DFT results

According to r2SCAN meta-GGA, Ba$_{2}$Y$_{2}$Si$_{2}$O$_{9}$ [P2$_{1}$/c] has a density of 4.70 g/cm³, an energy above competing phases of 33 meV/atom and a cohesive energy of 6.57 eV/atom. According to derived from HSE06, and from the study of self-trapping (r2SCAN, with the carrier's self-interaction removed), with any spin-orbit correction, NaAgAl2F8 [P21/c] has a calculated band gap, with any spin-orbit shift, less the depth of the self-trapped hole's level of 1.13 eV. According to r2SCAN meta-GGA, Zr$_{6}$O$_{2}$N [P$\bar{3}$1m] has an energy of formation of -1.77 eV per atom. At the r2SCAN meta-GGA level, the (100) surface of ScHf3C4 [Pm-3m] (remark: on the ScHfC2 side of (100), N next to Hf, H to C and Hf) shows a barrier to splitting adsorbed NH3 in r2SCAN of 0.73 eV and a transition-state energy for splitting NH3 in r2SCAN of -0.16 eV. According to r2SCAN+rVV10, the (0001) surface of KNbSe2 [P63/mmc] has a surface energy of 0.65 J/m². At the r2SCAN meta-GGA level, HgB$_{4}$O$_{7}$ [Pmn2$_{1}$] shows a density of 6.01 g/cm³, an energy above competing phases of 34 meV/atom and a cohesive energy of 5.95 eV/atom. At the r2SCAN meta-GGA level, BaCdH$_{4}$ (barium cadmium hydride) [Pnma] shows a volume of 15.4 Å³ per atom. At the r2SCAN meta-GGA level, LiNb$_{2}$O$_{5}$ (lithium niobium oxide) [Cmcm] shows a density of 4.52 g/cm³, an energy above competing phases of 50 meV/atom, a cohesive energy of 6.33 eV/atom and a states at Fermi level of 0.14 per eV per atom. At the r2SCAN meta-GGA level, Ho3Pt2 [C2/m] (remark: 4f levels left out) shows a calculated band gap of 0.00 eV. According to r2SCAN meta-GGA, NiAlO2 [C2/m] has an energy of formation of -2.24 eV per atom. According to r2SCAN+U, the (010) surface of GeMoO4 [Cmmm] has an ionization potential of 6.00 eV. According to r2SCAN meta-GGA, Pt2As [P63/mmc] has a net moment of 0.00 μB per atom. At the DFT (PBEsol) level, K2BiPaO6 [Fm-3m] shows a bulk modulus of 131 GPa. According to r2SCAN meta-GGA, the V-Pt compound VPt$_{3}$ [P6$_{3}$/mmc] has a volume of 14.8 Å³ per atom. In experiments on VPt3 (Pm-3m), the volume is 14.49 Å³/atom (diffraction). At the r2SCAN meta-GGA level, TiO2 [C2/m] shows a mean surface energy of the equilibrium shape of 0.63 J/m², a share of the equilibrium shape on its main form of face of 49 %, a flatness of the equilibrium shape of 1.8, an elongation of the equilibrium shape of 1.22, a sphericity of the equilibrium shape of 0.80 and a formation energy of a 5 nm particle of -3.227 eV per atom. When TiO2 (rutile, P42/mnm) is measured, the mean surface energy is 2.2 J/m² (anhydrous surface). At the r2SCAN meta-GGA level, a neutral vacancy on the nitrogen sublattice in HfZr$_{4}$N$_{4}$ (hafnium zirconium nitride) [I4/m] (in the nitrogen-rich limit) shows a defect formation energy of 3.83 eV. According to HSE06 hybrid DFT, the Y-Mg-Au compound YMg$_{2}$Au [Cmcm] has a calculated band gap of 0.00 eV. At the r2SCAN+U level, Al3MoO6 [P21/m] shows a calculated band gap of 3.96 eV. At the r2SCAN meta-GGA level, V$_{4}$Au$_{2}$C$_{3}$ (vanadium gold carbide) [R$\bar{3}$m] shows a bulk modulus of 222 GPa. At the r2SCAN meta-GGA level, Ba$_{2}$LaCu$_{3}$O$_{7}$ (barium lanthanum copper oxide) [Pmmm] shows a density of 6.64 g/cm³, an energy above competing phases of 5 meV/atom, a cohesive energy of 5.07 eV/atom and a states at Fermi level of 0.23 per eV per atom. At the r2SCAN meta-GGA level, Fe2TaAl [P4/mmm] shows a bulk modulus of 238 GPa. At the r2SCAN+rVV10 level, a (001) slab of RuOsTe$_{4}$ (ruthenium osmium telluride) [P2$_{1}$2$_{1}$2$_{1}$] shows a surface energy of 1.12 J/m². At the RPBE level, the (001) surface of U3Hf5C8 [C2/m] (remark: on (001), next to C, Hf and U) shows a barrier to splitting gaseous N2 in RPBE of 1.24 eV, a barrier to splitting adsorbed N2 in RPBE of 1.32 eV, a transition-state energy for splitting N2 in RPBE of 1.24 eV and an energy of N2's fragments side by side in RPBE of -1.64 eV. At the r2SCAN+rVV10 level, CuAlSn2P4 [Pmn21] shows a volume of 21.8 Å³ per atom. At the DFT (PBEsol) level, LiCa$_{3}$YMg$_{3}$SeS$_{7}$ [R3m] shows a binding energy of a hydrogen-like donor of 37.4 meV, an orbital radius of a hydrogen-like donor of 12.7 Å and a static permittivity that screens a point charge of 15.0. At the r2SCAN meta-GGA level, a (10$\bar{1}$4) slab of MgNi$_{7}$Ge$_{4}$O$_{16}$ [R$\bar{3}$m] shows a surface energy of 1.51 J/m². At the r2SCAN meta-GGA level, CsTi$_{2}$Ir$_{8}$Sb$_{2}$ (cesium titanium iridium antimonide) [Amm2] shows an energy of formation of -0.19 eV per atom. At the r2SCAN meta-GGA level, the (0001) surface of Rb4Sc14Se14S7 [R3] shows a surface energy of 0.33 J/m². At the HSE06 hybrid DFT level, thortveitite-type In$_{2}$Si$_{2}$O$_{7}$ shows a calculated band gap of 4.75 eV. At the r2SCAN+rVV10 level, a (001) slab of CsRu$_{2}$Sb$_{2}$ (cesium ruthenium antimonide) [I4/mmm] shows a work function of 1.18 eV. According to r2SCAN meta-GGA, a hydrogen interstitial defect in Ni-Cu compound NiCu$_{7}$ [Fm$\bar{3}$m] has a binding energy of one added H atom of -0.17 eV, a volume that one added H atom takes up of 2.5 Å³ and a change of the cell's net moment with one H atom added of 0.00 μB. At the r2SCAN meta-GGA level, a (101) slab of tetragonal RuBi₃Ag₂₀F₃₂ [I4̄, no. 82] (remark: may be polar) shows a surface energy of 0.43 J/m².